| Compound | Space group | Case | Method | Remark | Result | expt. |
|---|---|---|---|---|---|---|
| SnSi4CGe4 | R3m | - | PBE | doubtful | DOS within ~0.2 eV of E_F 0.063 states/eV per atom | - |
| TiO2 | P42/nmc | - | PBEsol | - | mean atomic volume 9.7 Å^3/atom | TiO2 (P42/mnm): volume 10.41 Å³/atom (diffraction) |
| Ba2BiTaO6 | C2/m | -0.5% biaxial strain in the (100) plane | HSE06@PBE | doubtful: the step to a band edge, which was taken from another method's bands, may not hold here | computed bandgap 3.59 eV | Ba2BiTaO6 (R-3): band gap 3.2 eV (film, 40 nm, optical absorption) |
| GeBiSbTe4 | R-3m | uniaxial strain ∥ [1-100]: +1% | rVV10 | - | electron effective mass 0.13 m0 | - |